Formula, Symmetry, System, Theory, Remark, Result, measured
InBi, P63mc, -, DFT (LDA), doubtful, density of states N(E) averaged over approximately EF ± 0.2 eV 0.051 states/eV per atom, -
cubic perovskite CsCaF3, "Pm-3m, no. 221", -, DFT (PBEsol), -, computed energy gap 6.71 eV, -
Tl2Ti7Cr2O19, C2/m, -, DFT (r2SCAN), -, magnetization M 0.19 μB per atom, -
RuNiPt2, P4/mmm, on the lattice of RuNiCu2, DFT (PBEsol), -, average distance from each atom to its closest neighbor 2.509 Å; average of the 12 shortest interatomic distances from the Pt site 2.556 Å, -
Li3AuO, "Pm-3m, no. 221", -, PW91, -, bulk modulus 52 GPa, -
GaAl2N3, Cm, Cm order with 44% unlike pairs, DFT (PBEsol), -, E_f -1.22 eV/atom, -
zinc-blende ZnSe, "F-43m, no. 216", uniaxial strain ∥ [111]: -1%, DFT (PBEsol), -, atomic volume 22.3 Å^3/atom, unstrained ZnSe (F-43m): volume = 22.76 Å³/atom (diffraction)
hcp Ni, P63/mmc, started as hcp, PET-OMat-S (machine-learned potential), -, energy relative to the face-centred cubic (fcc) structure 27.40 meV atom⁻¹, -
CuO, -, sheet, DFT (PBEsol), -, lowest Γ-point phonon frequency excluding acoustic modes (imaginary reported as negative) 37.75 cm^-1, -
NiO, "R-3m, no. 166", +2% (11-20) biaxial strain, rigid-ion Morse (force field), -, atomic volume 9.4 Å^3/atom, unstrained NiO (Fm-3m): volume = 9.12 Å³/atom (diffraction)
La4Zr3O12, "R-3, no. 148", -0.8% (10-10) biaxial strain, PET-MAD-S 1.6 (machine-learned potential), -, atomic volume 13.6 Å^3/atom, -
shandite-type Ni3Sn2S2, R-3m, "+1% biaxial strain in the (10-10) plane, other dimensions held", DFT (PBEsol), -, computed energy gap 0.00 eV, "unstrained Ni3Sn2S2 (R-3m): band gap = 0 eV (metallic, no gap)"
chalcopyrite BeSnP2, -, -, DFT (PBEsol), -, volumetric mass density 4.034 g/cm³; average distance from each atom to its closest neighbor 2.259 Å; unit cell dimension a 5.373 Å; lattice parameter c 10.82 Å; average of the 4 shortest interatomic distances from the Be site 2.174 Å, -
PdCuSn2, Pnnm, -, SevenNet-0 (machine-learned potential), -, lowest Γ-point phonon frequency excluding acoustic modes (imaginary reported as negative) 41.25 cm^-1, -
B2 AlIr, -, -, DFT (PBEsol), -, Fermi-surface average of vF 4.637 10⁵ m/s, -
Mn2RhCoGe2, "P-6m2, no. 187", -, DFT (PBEsol), -, E_f -0.24 eV/atom, -